In the lab, Ba2BiTaO6 (R-3) shows a band gap of 3.2 eV (film, 40 nm, optical absorption). GLLB-SC gives Ba2BiTaO6 (space group Pmm2) (+3% uniaxial strain along [001], other dimensions held) a calculated direct gap Eg,dir of 3.880 eV.
PBEsol predicts that a sheet of Sb3BiSe2Te4 has a calculated energy band gap of 0.61 eV.
PBE+D3(BJ) predicts that WMoO2S2 (space group P-6m2) (at 2 GPa) has a relative change in volume ΔV/V0 of -3.119 %.
PBEsol gives an atomically thin sheet of MoO₃ (strained -1% along both in-plane axes) a VBM depth below vacuum of 8.43 eV.
PBEsol+D3(BJ) predicts that Cd₂SSe (space group P3m1) has a ΔHf of -0.57 eV atom⁻¹.
PBE+D3(BJ) predicts that GeSi₂O₆ (space group C222) (uniaxial strain ε = +1.6% along [001]) has an energy relative to the unstrained structure of 0.874 meV/atom and a uniaxial stress (+ tensile, − compressive) of 1.266 GPa.
r2SCAN gives Au₂K₂I₃Br₃ (space group Fmm2) a calculated energy band gap of 0.60 eV.
MACE-MPA-0 (machine-learned potential) gives Bi₂LaLiO₇ (space group I4̄m2) a c44 of 15.92 GPa, a Poisson's ratio (Hill) of 0.268, a vL (polycrystal) of 3.752 km/s, a S-wave velocity of the polycrystalline material of 2.113 km/s and a Debye characteristic temperature from elastic data of 279.0 K.